Simulation summary

ZrCl3Br in Pmn21 | MACE-MPA-0+D3(BJ) (machine-learned potential) | lowest ω_opt(Γ) (< 0 if imaginary): 22.80 cm^-1
B7N5P2 in I-4m2 | GFN1-xTB (tight binding) | CBM effective mass: 1.70 mₑ
Ir7Ga in Fm-3m | r²SCAN | N(E) within ~0.2 eV of EF: 0.750 states/eV per atom
YAgSeTe in R-3m | r2SCAN+SOC | ΔHf: -1.25 eV per atom
Zr2AlC MAX phase | GGA-PBEsol | lowest ω_opt(Γ) (< 0 if imaginary): 68.03 cm^-1
ZnCdHgAsI3 in Pm | r2SCAN+D3(BJ) (remark: doubtful) | one-third of the trace of the high-frequency dielectric tensor: 5.913 | orientationally averaged refractive index in the long-wavelength limit: 2.432
Au3Cu5 in Cmmm, pressurized to 3 GPa | r²SCAN (remark: without LO-TO splitting) | top zone-centre optical mode: 215 cm^-1
Fr3TeSe in P-6 | PET-MAD-S 1.6 (machine-learned potential) (remark: doubtful) | atomic volume: 46.8 A^3/atom
chalcostibite CuSbS2 | GGA-PBEsol (remark: without LO-TO splitting) | top zone-centre optical mode: 343 cm^-1; vs experiment: CuSbS2 (chalcostibite, Pnma): highest zone-centre phonon 335 cm⁻¹ (film, Raman)
BaSrCaWO6 in Cm | r²SCAN | one-third of the trace of the high-frequency dielectric tensor: 4.085 | orientationally averaged refractive index in the long-wavelength limit: 2.021
Zr2Co2Ag in Immm | EAM (force field) (remark: doubtful: it relaxed to a cell whose proportions differ from the given one's by over 8%) | atomic volume: 16.8 A^3/atom
NbRh3 in Pm-3m, (110)-plane biaxial strain: +3% | HSE12 | atomic volume: 14.8 A^3/atom; vs experiment: unstrained NbRh3 (Pm-3m): volume 14.43 Å³/atom (diffraction)
MgYAlPb2 in P3m1 | r²SCAN | atomic volume: 27.2 A^3/atom
WVS3Se in P3m1 | DFT-LDA | N(E) within ~0.2 eV of EF: 0.530 states/eV per atom | maximum spin magnetic moment on a single atom: 0.000 μ_B
HfV2Ga4 in I4/mmm | PBEsol+DMFT | largest screened d-shell local moment in the paramagnetic phase: 0.218 μ_B | largest unscreened (instantaneous) d-shell local moment: 1.896 μ_B | quasiparticle mass enhancement 1/Z: 1.243
InGa2Al2P5 in I-4m2 | PET-OMAD-S (machine-learned potential) | elastic stiffness constant C44: 50.95 GPa | Hill-averaged Poisson ratio: 0.281 | Vickers hardness (empirical model): 5.939 GPa | longitudinal sound velocity vl (polycrystalline): 5.975 km/s | vt (polycrystal): 3.297 km/s | Debye temperature (elastic): 394.9 K